First-principles data

[r²SCAN+U with independent particles and HSE06's gap, at 589 nm] rubidium cobalt fluoride [Pm-3m], geometry: r2SCAN+U: refraction index = 1.55, double refraction = 0.00108; vs experimental value: refractive index = 1.504 (powder, at 589 nm, grain immersion)
[GGA-PBEsol] HoFeO3 [Pnma] (remark: of the electrons alone, at long wavelengths): refraction index = 3.96, double refraction = 0.401; vs experimental value: size of the birefringence = 0.042 (orthorhombic perovskite, at 633 nm)
[RPBE] double perovskite lanthanum magnesium titanate (remark: of the electrons alone, at long wavelengths): refraction index = 2.27, double refraction = 0.0380
[revPBE+D3] perovskite potassium zinc fluoride (remark: of the electrons alone, at long wavelengths): refraction index = 1.53, double refraction = 0.000; vs experimental value: refractive index = 1.53 (at 589 nm)
[r²SCAN] zinc-blende beryllium telluride (remark: of the electrons alone, at long wavelengths): refraction index = 2.61; vs experimental value: refractive index = 2.65 (at 589 nm)
[HSE06] rock-salt MgS [Fm-3m], on the r2SCAN structure (remark: on the structure from r²SCAN, of the electrons alone, at long wavelengths): refraction index = 2.23, double refraction = 0.000; vs experimental value: refractive index = 2.271 (B1, at 589 nm)
[HSEsol] eulytine-type bismuth germanate (remark: of the electrons alone, at long wavelengths): refraction index = 1.99, double refraction = 0.000; vs experimental value: refractive index = 2.15 (quoted scintillator value)
[r²SCAN] orthorhombic calcium metatantalate, using r2SCAN+D4 cell and atomic positions (remark: of the electrons alone, at long wavelengths): refraction index = 2.14, double refraction = 0.181
[r²SCAN+U with independent particles and G0W0's gap] Sr3Cr2O8 [R-3m], geometry: r2SCAN+U (remark: at long wavelengths): refraction index = 2.11, double refraction = 0.0844
[r²SCAN+D3] MgNb2O6 [Pbcn] (remark: of the electrons alone, at long wavelengths): refraction index = 2.14, double refraction = 0.201
[HSE06] ZnAl2O4 spinel [Fd-3m] (remark: of the electrons alone, at long wavelengths): refraction index = 1.77, double refraction = 0.000; vs experimental value: refractive index = 1.805 (spinel, at 589 nm)
[GGA-PBEsol] NaCl-type barium selenide, at the r2SCAN+rVV10 geometry (remark: on the structure from r²SCAN+rVV10, of the electrons alone, at long wavelengths): refraction index = 2.33, double refraction = 0.000; vs experimental value: refractive index = 2.268 (cubic, at 589 nm, 298 K)
[HSE06] brown phase BaNd2CuO5, lattice parameters and atomic positions from r2SCAN+D3 (remark: on the structure from r²SCAN+D3, of the electrons alone, at long wavelengths): refraction index = 2.11, double refraction = 0.0229
[HSE06] wurtzite cadmium selenide [P6_3mc], at the r2SCAN+rVV10 geometry (remark: on the structure from r²SCAN+rVV10, of the electrons alone, at long wavelengths): refraction index = 2.44, double refraction = 0.0189; vs experimental value: refractive index = 2.65 (bulk), size of the birefringence = 0.0195 (single crystal, at 2600 nm)
[r²SCAN] B2 thallium chloride, using r2SCAN+D4 cell and atomic positions (remark: of the electrons alone, at long wavelengths): refraction index = 2.23, double refraction = 0.000; vs experimental value: refractive index = 2.223 (at 650 nm, 298 K)
[GGA-PBEsol] cubic aluminum phosphide, at the r²SCAN equilibrium geometry (remark: on the structure from r²SCAN, of the electrons alone, at long wavelengths): refraction index = 2.88, double refraction = 0.000; vs experimental value: refractive index = 3 (zincblende, at 500 nm)